First-principles data

We ran PBE on Ta [Im-3m] and found that its electronic density of states near the Fermi level (within about 0.2 eV) is 1.354 states/eV per atom and its average electron speed at the Fermi level is 5.875 10⁵ m/s. When Cd2HgS3 [P3m1] is calculated with PBE+D3(BJ), the calculated minimum direct energy gap is 0.439 eV. We ran r²SCAN on hexagonal trisodium antimonide (at 6 GPa) and found that its relative volume change is -17.22 %. We ran LDA on TiSnS3Se [P3m1] and found that its electronic density of states near the Fermi level (within about 0.2 eV) is 0.407 states/eV per atom. When In2AlPSb2 [P3m1] is calculated with PBEsol+D3(BJ), the calculated E_gap is 0.00 eV. When Y2Sc2InGa2N7 [Imm2] is calculated with r²SCAN, the hole conductivity effective mass (directional harmonic mean) is 0.467 m_0. When ordered GaTe0.6S0.4 [I4/mmm] (at 4 GPa) is calculated with PBE+D3(BJ), the length of lattice vector a is 3.896 Å, the length of lattice vector c is 27.54 Å, the density is 6.322 g cm⁻³, the average nearest-neighbor distance ⟨d_NN⟩ is 2.614 Å, the shortest Te–neighbor distance in the first coordination shell is 2.755 Å and the distance from Te to its farthest first-shell neighbor is 2.793 Å. We ran PBEsol on PbBi [P4/mmm] (-2% biaxial strain in the (110) plane) and found that its volume is 30.3 Å^3/atom. We ran LDA on CsK4 [C2/m] and found that its average nearest-neighbor distance at the 14-coordinate K site is 4.787 Å. When YB2C2 [P4/mbm] is calculated with PBE, the E_form is -0.51 eV/atom. When germanium(IV) sulfide [P42/nmc] (-4.5% biaxial strain in the (001) plane) is calculated with PBE+D3(BJ), the mean electronic dielectric constant ε_∞ is 6.200 and the directionally averaged long-wavelength refractive index is 2.490. Experiment gives unstrained GeS2 (amorphous) a refractive index of 2.2 (at 589 nm). When Mo4SeTe7 [P3m1] (+1% biaxial strain in the (0001) plane) is calculated with rev-vdW-DF2, the length of lattice vector a is 3.540 Å, the length of lattice vector c is 27.72 Å, the density is 7.486 g cm⁻³, the average nearest-neighbor distance ⟨d_NN⟩ is 2.708 Å, the shortest Te–neighbor distance in the first coordination shell is 2.731 Å and the distance from Te to its farthest first-shell neighbor is 2.741 Å. When Ge5SiN8 [Pm] (-1% uniaxial strain along [001]) is calculated with MACE-MPA-0 (machine-learned potential), the volume is 12.3 Å^3/atom. We ran PBEsol on K2SnGeCl6 [Pm] (+1.5% biaxial strain in the (100) plane) and found that its volume is 30.0 Å^3/atom. When ordered ScGa0.5Al0.5O3 [R3] is calculated with LDA (remark: doubtful), the hole conductivity effective mass (directional harmonic mean) is 1.118 m_0. When CuMnO2 [P-1] (at 4.5 GPa) is calculated with r²SCAN, the length of lattice vector a is 2.851 Å, the cell parameter along the b axis is 3.060 Å, the length of lattice vector c is 5.863 Å, the density is 5.647 g cm⁻³, the average nearest-neighbor distance ⟨d_NN⟩ is 1.845 Å and the shortest O–neighbor distance in the first coordination shell is 1.822 Å. Experimentally, CuMnO2 (crednerite, C2/m) at ambient pressure has a density of 5.46 g/cm³ (calculated from X-ray cell). Experimentally, CuMnO2 (triclinic distorted delafossite, C-1 setting, P-1) has a = 5.575, b = 2.88, c = 5.893 Å (2 K, neutron powder diffraction, on the paper's own axes). We ran PBE on nickel monoxide [I-4m2] (remark: not the ground state) and found that its density is 5.624 g cm⁻³, its average nearest-neighbor distance ⟨d_NN⟩ is 1.940 Å, its length of lattice vector a is 3.332 Å, its length of lattice vector c is 3.973 Å and its average nearest-neighbor distance at the 4-coordinate Ni site is 1.940 Å. In experiments on NiO (bunsenite, Fm-3m), the density is 6.67 g/cm³. We ran MS2 on In [Pm-3m] and found that its electronic density of states near the Fermi level (within about 0.2 eV) is 0.514 states/eV per atom. When MnCoS [F-43m] is calculated with LDA (remark: without LO-TO splitting), the highest optical phonon frequency at Γ is 298 cm^-1. We ran vdW-DF2 on wurtzite gallium(III) nitride (+0.75% biaxial strain in the (0001) plane) and found that its volume is 12.8 Å^3/atom. In experiments on unstrained GaN (P63mc), the volume is 11.52 Å³/atom (diffraction). We ran MACE-MPA-0 (machine-learned potential) on AlBSb2 [R3m] (at 3 GPa) and found that its volume is 22.8 Å^3/atom. When a sheet of CoNiBr4 (+2.25% biaxial strain in its plane) is calculated with WC, the magnetization M is 0.83 μB per atom. We ran PBE on PtCo [R-3m] (on the lattice of RuCo) and found that its electronic density of states near the Fermi level (within about 0.4 eV) is 1.359 states/eV per atom and its highest spin magnetic moment among all atomic sites is 1.791 μB. Measurements on PtCo (P4/mmm) find an ordered moment of 1.7 μB (for Co, on a powder). When a 2D sheet of SnSSe is calculated with r²SCAN, the VBM depth below vacuum is 6.51 eV.